Calculated properties

Pt5 Si3 in Pbam by GGA-PBEsol (remark: without LO-TO splitting) → highest zone-center phonon 445 cm-1
ordered Ga0.6Al0.4As0.8Sb0.2 in Cm by PET-OMat-S (machine-learned potential) (remark: without LO-TO splitting) → highest zone-center phonon 345 cm-1
thortveitite-type indium disilicate by HSE06@PBE → calculated smallest direct gap 4.696 eV
Al5 Cr4 Fe1 in P4/mmm by MACE-MPA-0 (machine-learned potential) → elastic constant C44 107.5 GPa, Poisson's ratio (Hill average) 0.267, longitudinal speed of sound in a polycrystal 6.254 km/s, transverse speed of sound in a polycrystal 3.528 km/s, elastic Debye temperature 489.1 K
ordered NaBr0.5I0.5, freestanding sheet, cell parameters taken from Ag2BrI by HSEsol (remark: doubtful) → ionization potential 6.71 eV
Mo1 O8 V2 in Cmm2, biaxial ε_∥ = -1%, (010) plane by r²SCAN → volume 12.8 Å³/atom [experimental value: unstrained Mo1 O8 V2 (Cmm2): volume = 13.18 Å³/atom (diffraction)]
Ag1 Cl1 Rb2 in Cmcm by HSE → calculated band gap 0.00 eV
ordered Mg0.375Hg0.25Zn0.375S in P3m1 by PET-OMat-S (machine-learned potential) (remark: without LO-TO splitting) → highest zone-center phonon 369 cm-1
Ga1 Pt4 Sn1 Y4 in P4/mbm by OFR2 → density of states within about 0.4 eV of the Fermi level 0.564 states/eV per atom
SnS2 (tin disulfide) in Fd-3m, under 3 GPa by r²SCAN → electron effective mass 0.38 m_e
Bi3 Sb2 Se1 in Immm by DFT-LDA (remark: doubtful: it includes the strain energy of another functional's geometry) → formation energy -0.04 eV/atom
Cs2LuScTe4 in R-3m by r²SCAN → shear modulus (Hill average) 18.63 GPa, Young's modulus (Hill average) 46.52 GPa, elastic constant C11 55.38 GPa, elastic constant C12 15.74 GPa, elastic constant C13 18.83 GPa